According to DFT (PBEsol), In2Pt2YLi3 (P-4m2) has a crystal density of 8.67 g/cm³, an E_compound − E_competing phases of 31 meV/atom and a total DOS at the Fermi energy of 0.58 per eV per atom. According to hybrid DFT (HSE06), SrGeO3 (P-1) has a calculated E_gap of 5.38 eV. Experiment gives SrGeO3 (cubic perovskite, Pm-3m) a band gap of 2.8 eV. According to hybrid DFT (HSE06), BeHgF4 (Ama2) has a calculated minimum vertical gap between the valence and conduction bands of 4.72 eV and a calculated electronic band gap E_g with SOC included of 4.48 eV. According to DFT (r2SCAN), an Al12W(0001) slab (P3) (slab: large) has a r²SCAN adsorption energy of F of -1.73 eV. At the r2SCAN+U level, Ti2Cr2O7 (P-1) shows a lowest optical phonon frequency at Γ of 156 cm^-1. According to hybrid DFT (HSE06), NiSrO3 (Pnma) has a calculated minimum vertical gap between the valence and conduction bands of 3.34 eV and a calculated electronic band gap E_g with SOC included of 3.25 eV. According to DFT (r2SCAN), SnNb6Se (Pmma) has a crystal density of 8.23 g/cm³, an atomisation energy per atom of 5.76 eV/atom and a total DOS at the Fermi energy of 0.758 per eV per atom. According to DFT (PBEsol), Zr3N4 (P21/m) has a mean atomic volume of 12.4 Å3/atom. In the lab, Zr3N4 (I-43d) shows a volume of 10.94 Å³/atom (diffraction). At the DFT (r2SCAN) level, Ti3Ru6AlSi2 (Fddd) shows a shear modulus of 128 GPa and a Young's modulus of elasticity of 329 GPa. At the r2SCAN+rVV10 level, ordered Cs0.5K0.5InF3 (P21/m) shows a shear modulus of 14 GPa and a Young's modulus of elasticity of 36 GPa. According to HSE06+D3, Na7AsS2 (I4/mmm) has a calculated minimum vertical gap between the valence and conduction bands of 1.57 eV, a calculated electronic band gap E_g with SOC included of 1.31 eV, a crystal density of 2.38 g/cm³ and an E_compound − E_competing phases of 15 meV/atom. At the DFT (r2SCAN) level, Ca2Pd4Zn3 (Cmce) shows a mean atomic volume of 17.7 Å3/atom. According to hybrid DFT (HSE06), ordered Cs0.5K0.5Al3O2N2 (I-42d) has a calculated E_gap of 5.12 eV. According to DFT (r2SCAN), gamma-MoNa2O4 has a self-trapping energy E_ST for electrons of 1.06 eV, an energy of the self-trapped electron level below the conduction band edge of 2.43 eV and a depth of the self-trapped electron level on Mo of 2.43 eV. At the DFT (r2SCAN) level, CuMg2 (I4/mcm) shows a shear modulus of 27 GPa and a Young's modulus of elasticity of 71 GPa. According to DFT (r2SCAN), γ′-V2O5 has a shear modulus of 21 GPa and a Young's modulus of elasticity of 51 GPa. At the r2SCAN+rVV10 level, the (11-21) surface of Mg4Ge2Te3 (P63/mmc) shows a γ_surf of 0.64 J m-2. At the r2SCAN+rVV10 level, a BaSb3(100) slab (C2/m) shows a work function φ of 3.97 eV. According to DFT (r2SCAN), SnRh6U (P4/mmm) has a crystal density of 13.04 g/cm³, an E_compound − E_competing phases of -12 meV/atom, an atomisation energy per atom of 5.68 eV/atom and a total DOS at the Fermi energy of 0.76 per eV per atom. At the hybrid DFT (HSE06) level, HfFeLaBaO6 (Pc) shows a net magnetization of 0.00 μ_B/atom. At the the study of a defect (r2SCAN+rVV10, against HSE06's band edges) level, interstitial H in Mg2HgCdSe4 (I-42m) shows a mid-gap defect formation energy in the most favourable chemical-potential limit of 1.23 eV. According to DFT (r2SCAN), Sn2CdBeP4 (I-4) has a ΔE_f of -0.21 eV/atom. At the r2SCAN+rVV10 level, a neutral Se monovacancy (VSe) in MoW2Se6 (P63/mcm) shows a total magnetic moment change ΔM upon vacancy formation of 0.00 μ_B. According to r2SCAN0, VHf7Al15BeO40 (P1) has a ΔE_f of -3.38 eV/atom. According to hybrid DFT (HSE06), Al2BaC2 (P-3m1) has a calculated E_gap of 0.30 eV. At the r2SCAN+rVV10 level, IrGd4Te3 (P21/m) shows a crystal density of 8.80 g/cm³, an E_compound − E_competing phases of 25 meV/atom, an atomisation energy per atom of 5.45 eV/atom and a total DOS at the Fermi energy of 0.46 per eV per atom. According to HSE06+D3, HgCuSeBr (Pmma) has a mean atomic volume of 24.9 Å3/atom. Experiment gives it a volume of 25.45 Å³/atom (diffraction). According to DFT (r2SCAN), MnGe2O6 (P42/mnm) has a net magnetization of 0.00 μ_B/atom. At the DFT (r2SCAN) level, Co7Sc4Ge6 (Im-3m) shows a mean atomic volume of 14.0 Å3/atom. According to DFT (r2SCAN), PtMgSi (Pnma) has a crystal density of 8.56 g/cm³, an E_compound − E_competing phases of 2 meV/atom, an atomisation energy per atom of 4.79 eV/atom and a total DOS at the Fermi energy of 0.27 per eV per atom. At the DFT (r2SCAN) level, an Au12Ta(110) slab (Im-3) shows a γ_surf of 0.91 J m-2. At the DFT (r2SCAN) level, a TaYN2(20-21) slab (P63/mmc) shows a γ_surf of 2.19 J m-2.